{"compound": "tetragonal Pt3Ti5", "space_group": "P4/mmm", "method": "r2SCAN", "mean atomic volume [Å3/atom]": 15.9}
{"compound": "trigonal O6Pb2Ti", "space_group": "P-31m", "method": "LDA", "mean atomic volume [Å3/atom]": 12.2}
{"compound": "tetragonal CaGa2Ru", "space_group": "P4/mmm", "method": "HSE06", "mean atomic volume [Å3/atom]": 17.9}
{"compound": "wurtzite AlAs", "system": "+1.2% [0001] uniaxial strain", "method": "AM05", "mean atomic volume [Å3/atom]": 23.2, "measured": "unstrained AlAs (F-43m): volume 22.67 Å³/atom (diffraction)"}
{"compound": "Na2BeS2", "space_group": "Ibam", "method": "PBEsol", "mean atomic volume [Å3/atom]": 18.2}
{"compound": "Mg4PtAu3Ga2", "space_group": "C2", "method": "PBEsol", "mean atomic volume [Å3/atom]": 18.3}
{"compound": "orthorhombic GePt2Si5Sr2", "space_group": "Amm2", "method": "r2SCAN", "mean atomic volume [Å3/atom]": 18.9}
{"compound": "cubic Ca4Ni", "space_group": "Pm-3m", "method": "HISS", "mean atomic volume [Å3/atom]": 35.9}
{"compound": "orthorhombic SSn", "space_group": "Pnma", "system": "-3% (001) biaxial strain", "method": "r2SCAN", "mean atomic volume [Å3/atom]": 25.2, "measured": "unstrained SSn (Pnma): volume 24.31 Å³/atom (diffraction)"}
{"compound": "hexagonal Mn2Ni3Y", "space_group": "P6/mmm", "method": "PBEsol", "mean atomic volume [Å3/atom]": 14.0}
{"compound": "orthorhombic Ca2CdO3", "space_group": "Immm", "method": "r2SCAN", "mean atomic volume [Å3/atom]": 14.3}
{"compound": "monoclinic Be2MgS2Se", "space_group": "Cc", "system": "-1.2% [001] uniaxial strain", "method": "PBEsol", "mean atomic volume [Å3/atom]": 17.5}
{"compound": "trigonal AlCNSi", "space_group": "P3m1", "system": "+3% (11-20) biaxial strain", "method": "PBEsol+D3(BJ)", "mean atomic volume [Å3/atom]": 10.8}
{"compound": "tetragonal NiPtRh10", "space_group": "I4/mmm", "method": "vdW-DF2", "mean atomic volume [Å3/atom]": 15.2}
{"compound": "cubic BaCaO8Y4", "space_group": "F-43m", "method": "HSE06", "mean atomic volume [Å3/atom]": 16.6}
{"compound": "cubic ordered Ba0.25Sr0.75Te", "space_group": "Pm-3m", "method": "PBEsol", "mean atomic volume [Å3/atom]": 37.7}
{"compound": "Ag3Au", "space_group": "P63/mmc", "method": "PBEsol", "mean atomic volume [Å3/atom]": 16.8}
{"compound": "tetragonal BCo2NiY", "space_group": "P4/mmm", "method": "r2SCAN", "mean atomic volume [Å3/atom]": 12.2}
{"compound": "BaNi3", "space_group": "R-3m", "system": "+2% uniaxial strain along [0001]", "method": "LDA", "mean atomic volume [Å3/atom]": 18.3}
{"compound": "monoclinic Br2ILi", "space_group": "C2/m", "method": "PET-OMat-S (machine-learned potential)", "mean atomic volume [Å3/atom]": 32.5}
{"compound": "orthorhombic BaCaFeO5Sr", "space_group": "Imm2", "system": "P = 2 GPa", "method": "PET-OMat-S (machine-learned potential)", "mean atomic volume [Å3/atom]": 14.4}
{"compound": "tetragonal RuTa2", "space_group": "P4/mmm", "method": "WC", "mean atomic volume [Å3/atom]": 16.3}
{"compound": "tetragonal HfInMg2", "space_group": "P4/mmm", "method": "PBEsol", "mean atomic volume [Å3/atom]": 20.6}
{"compound": "monoclinic Bi3SbTe6", "space_group": "Cm", "method": "r²SCAN+D3(BJ)", "mean atomic volume [Å3/atom]": 34.8}
{"compound": "monoclinic Cs2InO4Tl", "space_group": "P2/m", "method": "PBEsol", "mean atomic volume [Å3/atom]": 17.3}
{"compound": "HfPt5", "space_group": "Cmmm", "method": "HSE06", "mean atomic volume [Å3/atom]": 15.8}
{"compound": "rhombohedral CdIn4O8Zn", "space_group": "R3m", "method": "LDA", "mean atomic volume [Å3/atom]": 13.0}
{"compound": "orthorhombic AgAl", "space_group": "Pnma", "method": "HSE06", "mean atomic volume [Å3/atom]": 17.3, "measured": "AgAl (R-3m): volume 17.18 Å³/atom (diffraction)"}
{"compound": "BeSe", "space_group": "P4/nmm", "system": "-1% uniaxial strain along [100]", "method": "r²SCAN+D3(BJ)", "mean atomic volume [Å3/atom]": 18.3}
{"compound": "trigonal CdS3TeZn3", "space_group": "P3m1", "system": "-1.5% [1-100] uniaxial strain", "method": "r2SCAN", "mean atomic volume [Å3/atom]": 23.0}
{"compound": "hexagonal AcCsSe2", "space_group": "P6_3/mmc", "method": "r2SCAN", "mean atomic volume [Å3/atom]": 38.9}
{"compound": "Ca2Ta2O7", "space_group": "Fd-3m", "system": "-3% uniaxial strain along [111]", "method": "PET-OMat-S (machine-learned potential)", "mean atomic volume [Å3/atom]": 13.0, "measured": "unstrained Ca2Ta2O7 (Fd-3m): volume 12.67 Å³/atom (diffraction)"}